Calculated properties

Sn5GeC6 (P31m, trigonal) / PET-OMAD-S+D3(BJ) (machine-learned potential) / atomic volume 14.9 Å3/atom
In5GaN6 (Cm) / MACE-MPA-0 (machine-learned potential) / atomic volume 15.3 Å3/atom
ZnSe / PET-MAD-S 1.6 (machine-learned potential) / atomic volume 22.7 Å3/atom; vs measured: volume 22.55 Å³/atom (diffraction)
Hf2NbN3 (Cmcm, orthorhombic) / PET-OMAD-S (machine-learned potential) / atomic volume 11.1 Å3/atom
CoTi (Pm-3m, cubic) / PBEsol / atomic volume 12.6 Å3/atom
SiGe7 (R3, rhombohedral) / GFN1-xTB (tight binding) / atomic volume 22.1 Å3/atom
TiNbMo2 (Imm2, orthorhombic) / MACE-MPA-0 (machine-learned potential) / atomic volume 16.4 Å3/atom
Al2ZnO4 spinel (Fd-3m, cubic) / LDA / atomic volume 9.1 Å3/atom; vs measured: volume 9.46 Å³/atom (diffraction)